DFT results

Crystal	Symmetry	System	Theory	Result	observed
orthorhombic HCN	-	-	r2SCAN meta-GGA	magnetic moment 0.00 μB per atom	-
ZnP4O11	P2_1/c, No. 14	-	r2SCAN meta-GGA	density 2.93 g/cm³; energy above competing phases -6 meV/atom; cohesive energy 5.07 eV/atom	-
Hf2O2(CO3)F2	Amm2, No. 38	-	HSE06 hybrid DFT	formation energy -2.92 eV per atom	-
KH2PO4	Fdd2, No. 43	-	r2SCAN+rVV10	volume 11.8 Å³ per atom	volume = 11.85 Å³/atom (diffraction)
LiPa7As4S12	P1, No. 1	-	r2SCAN meta-GGA	formation energy -1.55 eV per atom	-
Au3TaTe4	P-43m, No. 215	temperature: 300	derived from AMSET without the carriers' screening of phonons (r2SCAN's bands fitted to HSE06's, with spin-orbit coupling), and from the phonons' Boltzmann equation (r2SCAN)	peak figure of merit with electrons at 300 K for the calculated lattice 0.41	-
Lu2(CN2)Cl4	C2/m, No. 12	-	r2SCAN+D4	formation energy -1.84 eV per atom	-
ScPtBe	Cmcm, No. 63	-	r2SCAN meta-GGA	formation energy -0.92 eV per atom	-
Hf2O	P-3m1, No. 164	-	r2SCAN meta-GGA	phonon-limited resistivity at 300 K along the best direction in r2SCAN 14.36 μΩ cm; ratio of the highest to the lowest resistivity by direction in r2SCAN 2.12; phonon-limited resistivity at 77 K by Ziman's formula in r2SCAN 2.96 μΩ cm; rise of the phonon-limited resistivity with temperature at 300 K in r2SCAN 0.38 % per K; Drude lifetime of the electrons at 300 K in r2SCAN 11.6 fs; plasma energy in r2SCAN 4.36 eV	-
K7Nb6SbO21	R-3m	-	HSE06 hybrid DFT	theoretical band gap 3.12 eV	-
ScTi3N4	I4/mmm, No. 139	-	r2SCAN meta-GGA	formation energy -1.98 eV per atom	-
Hf2TlS	P-6m2, No. 187	-	r2SCAN meta-GGA	formation energy -0.80 eV per atom	-
KAuTe	Pmma, No. 51	gap: HSE06, wavelength: 589, thickness: 500	an independent-particle absorption spectrum (r2SCAN+rVV10, shifted to HSE06's gap)	theoretical height of the onset of absorption above the band gap 1.07 eV; spread of the onset of absorption between polarisations 0.38 eV	-
NaSbP2S6	R3	-	r2SCANh	theoretical least direct gap 2.85 eV; density 2.70 g/cm³	-
SrSiP2	I-42d, No. 122	wavelength: 1550	at 1550 nm, r2SCAN carried to HSE06's gap by Miller's rule	largest phase-matched effective d at 1550 nm 18.36 pm/V; phase-matched d²/n³ at 1550 nm 13.50 pm²/V²; powder's d at 1550 nm 20.07 pm/V; largest d for like polarisations at 1550 nm 27.42 pm/V	-
cubic perovskite AgMgF3	-	-	r2SCAN with independent particles and HSE06's gap, at long wavelengths	long-wave birefringence by independent particles 0.000; long-wave refractive index by independent particles 1.57	-